We ran RPA@r²SCAN on Na₂CdSTe in P3m1 (remark: doubtful: it includes the strain energy of another functional's geometry) and found that its formation energy from the elements is -1.06 eV/atom.

We ran mBJ on CsZnCdBO3Cl2 in R3 (at 1 GPa) and found that its calculated minimum direct energy gap is 6.026 eV.

When K₂UO₄ (potassium uranate) in Cmmm is calculated with revPBE0, the calculated band gap is 4.84 eV.

We ran HSE06 on Ba3ZnS4 in R-3c and found that its calculated minimum direct energy gap is 3.040 eV and its harmonic average of the effective mass of holes over crystal directions is 0.667 mₑ.

When La4BiAs2Te in Imma is calculated with PET-OMat-S (machine-learned potential), the speed of sound (shear waves, polycrystal) is 2.142 km s⁻¹ and the Debye temperature ΘD from the average sound velocity is 222.3 K.

We ran MACE-MPA-0+D3(BJ) (machine-learned potential) on C₄H₉PO₄S in Pc (+3% uniaxial strain parallel to [001]) and found that its atomic volume is 11.3 Å3/atom.

We ran r²SCAN on PdCo₂Sn₄ in C2/m (+0.8% biaxial strain parallel to (100)) and found that its cell parameter a is 12.49 Å, its length of lattice vector b is 4.147 Å, its c lattice constant is 5.203 Å, its ρ is 8.875 g/cm³, its mean NN distance is 2.634 Å and its minimum first-shell distance around Sn is 2.618 Å.

We ran r²SCAN on IrSi (iridium monosilicide) in P2₁/c (+2.4% biaxial strain parallel to (001)) and found that its cell parameter a is 4.715 Å, its length of lattice vector b is 4.646 Å, its c lattice constant is 5.688 Å, its ρ is 12.98 g/cm³, its mean NN distance is 2.401 Å and its minimum first-shell distance around Ir is 2.401 Å. In the lab, unstrained IrSi (Pnma) shows a density of 13.1 g/cm³.

We ran PBEsol on Mg₄Ge₃Se₅Te₂ in R3m and found that its harmonic average of the effective mass of holes over crystal directions is 0.951 mₑ.

We ran HSE06+D3(BJ) on C₅H₁₂Cl₂N₄OZn in P1̄ (at 6 gigapascals) (remark: doubtful) and found that its harmonic average of the effective mass of holes over crystal directions is 4.564 mₑ.

When Ti3Ru in Fm-3m is calculated with LDA (remark: doubtful), the atomic volume is 14.5 Å3/atom.

When TlRhCrO₆ in P312 is calculated with PBEsol, the total magnetic moment per atom is 0.00 Bohr magnetons per atom.

When C₁₅H₁₅N₃O₂ in P1̄ (at 4 gigapascals) is calculated with rVV10, the cell parameter a is 7.844 Å, the length of lattice vector b is 7.918 Å, the c lattice constant is 10.20 Å, the ρ is 1.663 g/cm³, the mean NN distance is 1.146 Å and the minimum first-shell distance around H is 1.037 Å. In the lab, C15H15N3O2 (P-1) shows a = 8.237, b = 8.499, c = 11.211 Å (single crystal, 130 K, single-crystal diffraction, on the paper's own axes).

When GeTiO₃ in Amm2 is calculated with PBEsol, the lowest optical phonon frequency at Γ (imaginary shown as negative) is -175.3 1/cm, the direction-averaged optical dielectric constant is 6.840 and the mean long-wavelength refractive index is 2.615.

When scheelite-type calcium molybdate is calculated with HSE06@PBE, the calculated minimum direct energy gap is 5.216 eV. Experiment gives it a band gap of 3.87 eV (powder, optical band gap).

We ran r²SCAN on Sc2SiS in R-3m and found that its calculated band gap is 0.00 eV.

We ran MACE-MPA-0 (machine-learned potential) on Ta₂Cu in Fmmm and found that its isotropic shear modulus μ (Hill approximation) is 52.48 GPa, its VRH Young's modulus is 141.7 GPa, its Poisson's ratio νH in the Hill approximation is 0.350, its polycrystalline P-wave velocity is 3.972 km s⁻¹, its speed of sound (shear waves, polycrystal) is 1.910 km s⁻¹ and its Debye temperature ΘD from the average sound velocity is 251.8 K.

We ran PBEsol on CaInSbSe in R3m (remark: without LO-TO splitting) and found that its top zone-centre optical mode is 218 1/cm.

When SrCaFeGeO₆ in I4̄m2 is calculated with PBEsol+SOC, the electronic DOS in a window of about ±0.4 eV centered on the Fermi energy is 0.344 states/eV per atom, the max. atomic spin moment ms is 2.772 μB and the maximum on-site orbital magnetic moment (absolute value) is 0.026 μB.

When Fe₅Co₂Pd in I4̄m2 (+1% biaxial strain parallel to (001)) is calculated with PBEsol, the out-of-plane strain ε⊥ for the (001) orientation is -1.494 %.

We ran HSE06 on Al₅As₃Se₃ in Pmm2 (at 1 gigapascals) and found that its distance from arsenic to the furthest atom in its first coordination sphere is 2.453 Å and its change in cell volume is -1.865 %.

We ran r²SCAN on Sr₂Pt₃LiSn₄ in P4̄m2 (remark: doubtful) and found that its electronic DOS in a window of about ±0.2 eV centered on the Fermi energy is 0.431 states/eV per atom.

When RuCo₂GeSi₂ in Amm2 ([001] axis strained by +2%, remaining dimensions unchanged) is calculated with PBEsol, the total magnetic moment per atom is 0.23 Bohr magnetons per atom.

We ran LDA on BeS (beryllium sulfide) in P3̄m1 and found that its conduction-band effective mass is 0.51 mₑ.

When Fe₃PtPd₂Ni₂ in Amm2 (-0.5% biaxial strain parallel to (010)) is calculated with PBEsol, the calculated band gap is 0.00 eV.

When C₆H₇NO₃ in P2₁/m (at 1.5 gigapascals) is calculated with HSE06+D3(BJ), the calculated band gap is 4.10 eV.

We ran rSCAN on IrNi₃SiGe in P6̄m2 and found that its atomic volume is 12.2 Å3/atom.

When CdZrN₂ in I4₁/amd is calculated with r²SCAN, the atomic volume is 13.0 Å3/atom.

When SbNO₂F₆ in Cmmm is calculated with r²SCAN50, the calculated minimum direct energy gap is 10.30 eV.

When K₂MgCoH₆ in P3̄m1 is calculated with HSE06 (remark: without LO-TO splitting), the top zone-centre optical mode is 1507 1/cm.

We ran PBEsol+D3(BJ) on BaSr₃O₃ in Imm2 (+1% biaxial strain parallel to (001)) (remark: doubtful: the gap is so narrow that the bands may be inverted) and found that its conduction-band effective mass is 0.24 mₑ.

We ran LDA on SiF4 in I-43m and found that its isotropic shear modulus μ (Hill approximation) is 7.75 GPa, its VRH Young's modulus is 20.19 GPa, its elastic stiffness constant C11 is 22.00 GPa, its elastic stiffness constant C12 is 14.60 GPa and its elastic stiffness constant C44 is 12.64 GPa.